{"compound": "tetragonal Sc2GaN3", "space_group": "I4/mmm, tetragonal", "system": "P = 9 GPa", "method": "hybrid DFT (HSE06)", "volume [Å³/atom]": 10}
{"compound": "YAuSi", "space_group": "P-62m", "method": "DFT (r2SCAN)", "volume [Å³/atom]": 20, "experiment": "YAuSi (P63mc): volume = 20.03 Å³/atom (diffraction)"}
{"compound": "tetragonal TaMnRh2", "space_group": "P4/mmm, tetragonal", "method": "PBEsol+DMFT", "largest lasting moment of a d shell in the paramagnet [μB]": 2.601, "largest instantaneous moment of a d shell [μB]": 3.029}
{"compound": "monoclinic SnGe2STe2", "space_group": "Cm, monoclinic", "method": "DFT (r2SCAN)", "calculated band gap [eV]": 0.6}
{"compound": "Hf3TiO8", "space_group": "C2/m", "system": "-2.4% biaxial strain in the (001) plane, other dimensions held", "method": "vdW-DF", "energy relative to the unstrained cell [meV/atom]": 21.94, "mean in-plane stress, positive in tension [GPa]": -12.10}
{"compound": "tetragonal NaHgBiS4", "space_group": "I-4, tetragonal", "method": "PET-MAD-S 1.6+D3(BJ) (machine-learned potential)", "volume [Å³/atom]": 29}
{"compound": "trigonal tellurium", "space_group": "P3121, trigonal", "system": "uniaxial strain ∥ [0001]: +1%", "method": "hybrid DFT (HSE06)", "lowest optical phonon at the zone centre (negative if imaginary) [cm⁻¹]": 83.09}
{"compound": "rhombohedral Ga7Sb5As2", "space_group": "R3m, rhombohedral", "system": "P = 4 GPa", "method": "DFT (r2SCAN)", "volume [Å³/atom]": 25}
{"compound": "orthorhombic WRu2VC4", "space_group": "Pmm2, orthorhombic", "method": "DFT (r2SCAN)", "formation energy [eV/atom]": 0.0}
{"compound": "rhombohedral NiMn", "space_group": "R-3m, rhombohedral", "method": "hybrid DFT (HSE06)", "density of states within about 0.2 eV of the Fermi level [states/eV per atom]": 0.335, "spin polarisation near the Fermi level [%]": -29.28, "largest spin moment on one atom [μB]": 4.046}
{"compound": "WMoPt2", "space_group": "P4/mmm", "method": "SOGGA", "lowest optical phonon at the zone centre (negative if imaginary) [cm⁻¹]": 97.26}
{"compound": "α-PbO2", "space_group": "Pbcn", "system": "+1.2% shear strain between [001] and [100]", "method": "hybrid DFT (HSE06)", "calculated band gap [eV]": 0.4, "experiment": "unstrained PbO2 (β, P42/mnm): optical gap = 1.7 eV"}
{"compound": "monoclinic PbSe2O6", "space_group": "P21/c, monoclinic", "method": "hybrid DFT (HSE06)", "calculated band gap [eV]": 2.7}
{"compound": "cubic LiCu3", "space_group": "Pm-3m, cubic", "method": "PET-OMAD-S (machine-learned potential)", "lowest optical phonon at the zone centre (negative if imaginary) [cm⁻¹]": 173.7}
{"compound": "trigonal ordered Ga2.5Al0.5N2P", "space_group": "P3m1, trigonal", "method": "DFT (r2SCAN)", "lowest optical phonon at the zone centre (negative if imaginary) [cm⁻¹]": 56.69}
{"compound": "TaIr3", "space_group": "P63/mmc", "method": "vdW-DF3-opt1", "formation energy [eV/atom]": -0.7}
{"compound": "Mg2AuIn", "space_group": "Cmmm", "method": "hybrid DFT (HSE06)", "remark": "doubtful: it includes the strain energy of another functional's geometry", "formation energy [eV/atom]": -0.3}
{"compound": "monoclinic ordered InGaS2.5Se0.5", "space_group": "C2, monoclinic", "system": "uniaxial strain ∥ [100]: -4.5%", "method": "LAK", "calculated smallest direct gap [eV]": 1.225}
{"compound": "tetragonal barium peroxide", "method": "PET-MAD-S 1.6 (machine-learned potential)", "volume [Å³/atom]": 16, "experiment": "volume = 16.52 Å³/atom (diffraction)"}
{"compound": "HP-clinoenstatite magnesium metasilicate", "system": "biaxial ε_∥ = -2.25%, (001) plane", "method": "rigid-ion Morse (force field)", "remark": "doubtful: the cell's symmetry or starting geometry may have kept it from a lower structure; without LO-TO splitting", "highest zone-center phonon frequency [cm-1]": 946, "experiment": "unstrained MgSiO3 (R-3): highest zone-centre phonon = 802 cm⁻¹ (powder, 293 K, Raman spectroscopy)"}
{"compound": "BaCa3Te4", "space_group": "Pm-3m", "method": "PBEsol+D3", "Poisson's ratio (Hill average)": 0.260, "longitudinal speed of sound in a polycrystal [km/s]": 3.881, "transverse speed of sound in a polycrystal [km/s]": 2.210, "elastic Debye temperature [K]": 226.4}
{"compound": "zinc blende Sn0.5Ge0.5", "system": "biaxial ε_∥ = +3%, (001) plane", "method": "DFT (r2SCAN)", "density of states within about 0.2 eV of the Fermi level [states/eV per atom]": 0.030, "energy relative to the unstrained cell [meV/atom]": 14.29, "mean in-plane stress, positive in tension [GPa]": 2.525}
{"compound": "cubic perovskite CsHgF3", "system": "-3.6% (111) biaxial strain, out-of-plane dimension fixed", "method": "DFT-PBEsol", "mean electron effective mass [m_e]": 0.32}
{"compound": "trigonal KAgTiF6", "space_group": "P312, trigonal", "method": "SevenNet-0+D3(BJ) (machine-learned potential)", "shear modulus (Hill average) [GPa]": 7.27, "Young's modulus (Hill average) [GPa]": 19.78, "elastic constant C11 [GPa]": 47.40, "elastic constant C12 [GPa]": 34.88, "elastic constant C13 [GPa]": 16.59, "elastic constant C33 [GPa]": 19.58}
{"compound": "tetragonal barium aluminum tantalate", "space_group": "P4/mmm, tetragonal", "method": "hybrid DFT (HSE06)", "calculated smallest direct gap [eV]": 2.603}
{"compound": "Ge3O4", "space_group": "P21/c", "system": "-0.75% uniaxial strain along [001]", "method": "DD-RSH-CAM", "calculated smallest direct gap [eV]": 3.999}
{"compound": "monoclinic VTiCN", "space_group": "P2/m, monoclinic", "method": "HISS", "calculated band gap [eV]": 0.0}
{"compound": "trigonal Sn2As2Te5", "space_group": "P-3m1, trigonal", "system": "biaxial ε_∥ = +2%, (0001) plane", "method": "rVV10", "energy relative to the unstrained cell [meV/atom]": 5.213, "mean in-plane stress, positive in tension [GPa]": 1.312}
{"compound": "Cd4SnSiO8", "space_group": "P2/m", "method": "DFT-PBEsol", "remark": "doubtful", "hole mass (harmonic mean over directions) [m_e]": 5.134}
{"compound": "hexagonal ScGa3O6", "space_group": "P-6m2, hexagonal", "method": "DFT-PBEsol", "hole mass (harmonic mean over directions) [m_e]": 0.579, "shear modulus (Hill average) [GPa]": 52.70, "Young's modulus (Hill average) [GPa]": 144.4, "elastic constant C11 [GPa]": 274.1, "elastic constant C12 [GPa]": 227.1}
{"compound": "orthorhombic ordered ZrNbAl0.75Ga0.25", "space_group": "Amm2, orthorhombic", "method": "hybrid DFT (HSE06)", "formation energy [eV/atom]": -0.4}
{"compound": "rhombohedral In3Te4", "space_group": "R-3m, rhombohedral", "system": "uniaxial strain ∥ [1-100]: +0.75%", "method": "r²SCAN+D3(BJ)", "volume [Å³/atom]": 31}